formula & space group & system & theory & remark & result & expt. \\
\hline
LaMoO3 & Pnma & - & r²SCAN+U & - & phonon mean free path at 50% cumulative lattice thermal conductivity at room temperature (BTE, r2SCAN+U) 44.4 nm; 4-phonon to total scattering rate ratio τ_4ph⁻¹/τ_tot⁻¹ for heat-carrying modes (phonon BTE, r2SCAN+U, 300 K) 8.5 % & - \\
TiCd & P4/nmm & - & r²SCAN & - & V/N 18.8 Å3/atom & volume 18.88 Å³/atom (diffraction) \\
Sr₅P₈ & C2/m & - & r²SCAN & - & shear modulus G 34 GPa; modulus of elasticity 83 GPa & - \\
MgSn₂O₅ & Cmcm & - & HSE06+D3 & - & calculated min. direct gap 3.99 eV; mass density 5.60 g/cm3; energy above the lowest-energy combination of other phases 80 meV per atom & - \\
Zr2TaC2 & C2/c & - & r²SCAN & - & mass density 8.70 g/cm3; energy above the lowest-energy combination of other phases 48 meV per atom; cohesion energy 7.71 eV per atom; total density of states (TDOS) at EF 0.32 per eV per atom & - \\
β-Li3PO4 & Pmn21 & - & an optimally tuned hybrid & - & calculated band-gap energy 10.36 eV & Li3PO4 (Pnma): optical gap 8.16 eV (single crystal, 293 K, optical absorption edge at K = 100 cm-1) \\
Na₂CoV₂O₇ & P4̄2₁m & - & r²SCAN+U & - & mass density 3.06 g/cm3; energy above the lowest-energy combination of other phases 12 meV per atom & - \\
CsCl-type RuGa & - & - & r²SCAN & - & shear modulus G 104 GPa; modulus of elasticity 270 GPa & - \\
ZrGe2O6 & P42/mnm & temperature: 900, bands: hse06, carriers: holes, doping: 19 & phonons at Γ and the response to a field (r²SCAN+rVV10) & - & static dielectric constant εs (AMSET input) 24.6; effective phonon energy for polar optical scattering 70 meV & - \\
In₅Se₈ & F4̄3m & (110) surface plane & r²SCAN+rVV10 & - & surface formation energy 0.32 J/m2 & - \\
cubic KTaO₃ & - & - & r²SCANh & - & net magnetic moment μ 0.00 Bohr magnetons per atom & - \\
Gd3CuO6 & P-1 & temperature: 300 & Boltzmann equation in r²SCAN+U & - & mean phonon Γ/ω at room temperature (r2SCAN+U BTE) 2.52 %; relative contribution of phonon coherences to the lattice thermal conductivity at room temperature (BTE, r2SCAN+U) 12.18 % & - \\
RuSn & P2₁3 & temperature: 300 & Boltzmann equation in the hybrid HSE06 & - & direction-averaged lattice thermal conductivity κ_lat at room temperature from the HSE06 phonon BTE 7.41 W m-1 K-1; lowest directional lattice thermal conductivity at room temperature from the Boltzmann transport equation with HSE06 7.41 W m-1 K-1; lattice thermal conductivity anisotropy ratio κ_max/κ_min at room temperature (BTE, HSE06) 1.00; average phonon linewidth-to-frequency ratio at room temperature from the Boltzmann transport equation with HSE06 0.70 %; κC/(κP + κC) at room temperature (phonon BTE, HSE06) 2.00 % & - \\
V₅Cr & Cmmm & - & r²SCAN+rVV10, for the best-conducting or the mean polarisation & above a zero of ε1 at 1.65 eV that is too damped to count & lowest plasmon energy (best-conducting or mean polarization) 10.62 eV & - \\
Zr₄ON & P3̄m1 & - & r²SCAN & - & B0 170 GPa & - \\
SiTe₂ & C2/c & - & strained cells' stresses (r²SCAN+rVV10) & - & P-wave modulus M as provided to AMSET 39 GPa & - \\